Computed values

With HSE06, we obtain for tetragonal InNaTe4Zn2 (No. 82) a total magnetic moment per atom of 0.00 μB per atom.

Calculations on monoclinic Al2O7Si2 (No. 15) (temperature: 300, grain: 1) with r2SCAN+rVV10 yield a κ_L,c(300 K) from DFT (r2SCAN) + phonon BTE of 22.93 W/m·K.

Calculations on cubic aluminum antimonide (No. 216) with r2SCAN (remark: without LO-TO splitting) yield a maximum zone-center phonon frequency (no LO-TO splitting) of 315 cm-1. As measured, it has a highest zone-centre phonon of 319 cm⁻¹ (infrared reststrahlen reflectivity).

With harmonic phonons (r2SCAN+rVV10, with PBEsol+U's Born charges), we obtain for monoclinic As2MnS4 (No. 12) a softest optical mode frequency at the Γ point (r2SCAN, negative for an unstable mode) of 9 cm-1, a highest zone-centre mode frequency from r²SCAN, neglecting LO–TO splitting of 375 cm-1, a minimum r2SCAN phonon frequency at cell-doubling zone-boundary points (negative if imaginary) of 7 cm-1, a wavenumber of the largest imaginary mode at the r²SCAN level (written as negative, 0 if absent) of 0 cm-1, a maximum phonon frequency (r2SCAN) of 377 cm-1 and a centre of gravity of the r²SCAN vibrational density of states of 189 cm-1.